magnesite (MgCO3) (R-3c): theory against experiment

### C12
| source | value | notes |
|---|---|---|
| AM05 | 70.5 GPa | calculated |
| HSEsol | 79.7 GPa | calculated |
| PBE0 | 76.5 GPa | calculated |
| PBE | 70.3 GPa | calculated |
| optB88-vdW | 72.9 GPa | calculated |
| BLYP | 67.9 GPa | calculated |
| LDA | 83.9 GPa | calculated |
| MS2 | 75.2 GPa | calculated |
| r²SCAN+D3 | 77.4 GPa | calculated |
| r2SCAN | 76.4 GPa | calculated |
| HSE06+D3 | 77.9 GPa | calculated |
| HSE06 | 76.4 GPa | calculated |
| LAK | 78.9 GPa | calculated |
| PBEsol | 76.6 GPa | calculated |
| measured | 76 GPa | Brillouin scattering |
| measured | 75.6 GPa | magnesite, 298 K |
| measured | 82.9 GPa | Brillouin spectroscopy |

### Lattice thermal conductivity at 300 K
| source | value | notes |
|---|---|---|
| PET-OMat-S+D3(BJ) (machine-learned potential) | 16.7 W/(m K) | calculated |
| PET-MAD-S 1.6 (machine-learned potential) | 16.4 W/(m K) | calculated |
| Boltzmann equation in the hybrid HSE06 | 15.2 W/(m K) | calculated |
| Boltzmann equation in PET-MAD (on a structure that the potential relaxed and DFT didn't), by the Boltzmann equation in a learned potential | 17.4 W/(m K) | calculated |
| Boltzmann equation in r²SCAN+U | 17.75 W/(m K) | calculated |
| PET-MAD-S 1.6+D3(BJ) (machine-learned potential) | 18.05 W/(m K) | calculated |
| PET-OMAD-S (machine-learned potential) | 16.58 W/(m K) | calculated |
| r2SCAN | 18 W/(m K) | calculated |
| PBEsol | 15.83 W/(m K) | calculated |
| PET-OMat-S (machine-learned potential) | 14.49 W/(m K) | calculated |
| Boltzmann equation in PET-MAD, on a structure that the potential relaxed and DFT didn't, by the Boltzmann equation in a learned potential | 17.37 W/(m K) | calculated |
| measured | 5.83 W/(m K) | thermal conductivity, magnesite, polycrystal, 298 K |
| measured | 5.84 W/(m K) | thermal conductivity, magnesite, 293 K |

### Debye temperature
| source | value | notes |
|---|---|---|
| r2SCAN | 766 K | calculated |
| PBEsol | 743.2 K | calculated |
| MACE-MPA-0 (machine-learned potential) | 709.1 K | calculated |
| PET-OMAD-S (machine-learned potential) | 769.3 K | calculated |
| measured | 746.8 K | single crystal, 298 K, from elastic constants, Hill average from single-crystal elastic constants, ultrasonic pulse |